Calculated properties

revPBE gives the (110) surface of rock-salt NaCl (Fm-3m) (15.8 Å film) a CBM depth below vacuum of 1.60 eV. Measurements on NaCl (Fm-3m) find an electron affinity of 0.8 eV (published photoelectric threshold minus luminescence-excitation gap).

LDA gives an ultrathin sheet of monoclinic ordered GaTe0.25Se0.75 (#8) (2 monolayers) a CBM depth below vacuum of 4.25 eV.

HSE06@PBE gives an ultrathin sheet of rhombohedral ordered InTe0.5Se0.5 (#160) (3 monolayers) (remark: doubtful) a CBM depth below vacuum of 4.15 eV.

GGA-PBEsol gives a sheet of HfSSe (P3m1) (3 layers) a CBM depth below vacuum of 5.19 eV.

HSE predicts that a sheet of Mo2SeTe3 (Pmn21) (2 layers) (remark: doubtful) has a CBM depth below vacuum of 3.59 eV.

PBEsol+D3 predicts that a (010) slab of orthorhombic LiInF4 (lithium indium fluoride) (#60) (5.9-Å-thick slab) has a CBM depth below vacuum of 4.59 eV.

GGA-PBEsol gives a (11-20) slab of rhombohedral InAlCTe (#160) (3.6-Å-thick slab) a CBM depth below vacuum of 4.14 eV.

r²SCAN+rVV10 predicts that an ultrathin sheet of monoclinic ordered W0.5Mo0.5O3 (#6) (1 monolayer) (remark: doubtful) has a CBM depth below vacuum of 7.66 eV.

GGA-PBEsol predicts that a (0001) slab of beta-Sn3N4 (#176) (6.9-Å-thick slab) (remark: doubtful: the cells may differ in a second way, such as a distortion that only some of them made, so their differences needn't come from the stated change) has a CBM depth below vacuum of 5.07 eV.

GGA-PBEsol gives a (11-20) slab of trigonal ordered Sn0.25Si0.75 (#156) (d_slab = 10.0 Å, hydrogen termination) a CBM depth below vacuum of 3.46 eV.

revPBE gives an ultrathin sheet of monoclinic ordered Hf0.5Ti0.5NCl (#11) (2 monolayers) a CBM depth below vacuum of 5.27 eV.

revPBE predicts that the (110) surface of 3C-SiC (F-43m) (10.8 Å film, hydrogen-capped) has a CBM depth below vacuum of 3.16 eV.